{"compound": "γ′-Fe4N", "space_group": "No. 221", "method": "PBE+D3", "atomic volume [Å³/atom]": 10.6, "lab value": "Fe4N (P-43m): volume = 10.89 Å³/atom (diffraction)"}
{"compound": "Nd10OSe14", "space_group": "No. 142", "method": "BEEF-vdW", "atomic volume [Å³/atom]": 26.3, "lab value": "volume = 25.10 Å³/atom (293 K, diffraction)"}
{"compound": "TmAu3", "space_group": "No. 59", "method": "r2SCAN0", "atomic volume [Å³/atom]": 19.0, "lab value": "volume = 18.83 Å³/atom (diffraction)"}
{"compound": "Li2TiGeO5", "space_group": "No. 129", "method": "B3LYP", "atomic volume [Å³/atom]": 11.0}